DFT results

crystal  space group  system  experimental value  method  remark  result
CuCF6  #140  -  -  r2SCAN+rVV10  -  calculated smallest direct gap 1.90 eV
Mg2W3Si4  #14  -  -  r²SCAN  -  formation energy from the elements -0.1 eV/atom
AlVO4  #63  NM calculation  -  r²SCAN  -  formation energy from the elements -2.8 eV/atom
BiFeInTe4  #2  -  -  r2SCAN+rVV10  -  ρ 6.64 g/cc; energy above the convex hull of competing phases 28 meV atom⁻¹; cohesive energy 3.12 eV/atom
Ba2LaF7  #71  -  -  PBE0  -  volume per atom 17 Å^3/atom
CdI2-type TiTe2  -  -  volume 26.76 Å³/atom (diffraction)  r2SCAN+rVV10  -  volume per atom 27 Å^3/atom
GeSi3O8  Cc  -  -  r²SCAN  -  ρ 3.33 g/cc; cohesive energy 6.07 eV/atom
CaSc2S4  #62  -  -  r²SCAN  -  formation energy from the elements -2.3 eV/atom
FeGaB  #166  -  -  r²SCAN  -  ρ 6.72 g/cc; energy above the convex hull of competing phases 77 meV atom⁻¹; cohesive energy 4.66 eV/atom; density of states at the Fermi energy 0.25 per eV per atom
AuNbS2  #166  NM calculation  -  r2SCAN+rVV10  -  volume per atom 19 Å^3/atom
NiGaAl  #216  -  -  r²SCAN  -  bulk elastic modulus 125 GPa
Ti4In3B2  #194  -  -  r²SCAN  -  total magnetic moment per atom 0.0 μB/atom
Fe3O4  Pmma  -  Fe3O4 (Fd-3m): volume 10.50 Å³/atom (diffraction)  r2SCAN+U  -  volume per atom 11 Å^3/atom
Na10Ni7Al12O36  #12  -  -  r²SCAN  the magnetic order is undecided  highest magnetic moment on any atom 1.63 μB; saturation magnetic polarisation Js 0.04 T; FM stabilisation energy against the most favourable competing order 0.0 meV per magnetic atom
Ir5Bi  P-1  -  -  r²SCAN  -  volume per atom 18 Å^3/atom
FePdAs  P21/m  -  -  r²SCAN  -  shear modulus 32 GPa; Young's modulus E 89 GPa
MgZn2Ga2P4  #160  NM calculation  -  r2SCAN+rVV10  -  volume per atom 19 Å^3/atom
Sc2PdGe  P21/m  -  -  r²SCAN  -  total magnetic moment per atom 0.0 μB/atom
K42Ag10MnTe27  C2  -  -  r²SCAN  the magnetic order is undecided  highest magnetic moment on any atom 4.53 μB; saturation magnetic polarisation Js 0.02 T; FM stabilisation energy against the most favourable competing order 0.0 meV per magnetic atom
LaYCo2Ru2  #115  (103)-oriented surface  -  PBEsol  -  surface energy 1.7 J/m2
Rb2PbLa6SnTe6  #225  -  -  r2SCAN+rVV10  -  shear modulus 26 GPa; Young's modulus E 66 GPa
GdCu3O3  Pnna  -  -  r²SCAN  -  highest magnetic moment on any atom 6.85 μB; saturation magnetic polarisation Js 0.00 T; FM stabilisation energy against the most favourable competing order -4 meV per magnetic atom
ScRhIr5SnB  #44  (112)-oriented surface  -  r²SCAN  -  surface energy 2.4 J/m2
AlTiSe3  #160  -  -  r2SCAN+rVV10  the magnetic order is undecided  total magnetic moment per atom 0.2 μB/atom